Simulation summary

Ni5Cu2 (C2/m) was studied in PET-OMat-S (machine-learned potential), where its cell volume per atom equals 11.0 Å³/atom. A15 niobium-germanium (Pm-3n) was studied in TM, where its cell volume per atom equals 16.8 Å³/atom. In experiments on it, the volume is 17.25 Å³/atom (diffraction). Within r2SCAN+D3(BJ), a sheet of Zr4S5SeTe2 (Pm) (1 layer) is found to have an average nearest-neighbor distance ⟨d<sub>NN</sub>⟩ of 2.619 Å, a height difference Δz between the highest and lowest atoms of 3.693 Å, a lattice constant a of 3.773 Å and a cell length b of 13.03 Å. Within rigid-ion Morse (force field), Ca<sub>5</sub>ZnO<sub>6</sub> (C2/m) is found to have a lowest q = 0 optical phonon frequency ν<sub>opt</sub> (minus sign if imaginary) of 54.33 cm⁻¹. Within PBEsol, Y<sub>6</sub>As<sub>4</sub>PBi (C2/m) is found to have a DOS near E<sub>F</sub> (about ±0.4 eV) of 0.159 states/eV per atom and an energy of mixing ΔE<sub>mix</sub> (reference states: Y<sub>6</sub>As<sub>5</sub>Bi and Y<sub>6</sub>P<sub>5</sub>Bi, both in space group C2/m) of 0.450 meV/atom. Rb<sub>2</sub>CdNiF<sub>6</sub> (Fm-3m) was studied in MACE-MPA-0 (machine-learned potential) (remark: not the ground state), where its shear modulus (VRH average) equals 30.73 GPa, its Young's modulus (Voigt–Reuss–Hill average) equals 77.69 GPa, its C11 equals 101.6 GPa, its C12 equals 31.46 GPa, its C44 equals 28.14 GPa and its ν<sub>H</sub> equals 0.264. Within DD-r2SCANH+SOC, the As<sub>P</sub> defect (site 3 of 4) in ordered Ga<sub>0.4</sub>Al<sub>0.6</sub>P<sub>0.8</sub>Sb<sub>0.2</sub> (Imm2) (1 in 12) is found to have a calculated largest gap near E<sub>F</sub> of 1.493 eV and a calculated E<sub>LUMO</sub> − E<sub>HOMO</sub> of 1.493 eV. Within MS2, a 2D sheet of platinum disulfide (P6<sub>3</sub>mc) (2 layers) (remark: doubtful) is found to have an electron affinity of 4.67 eV.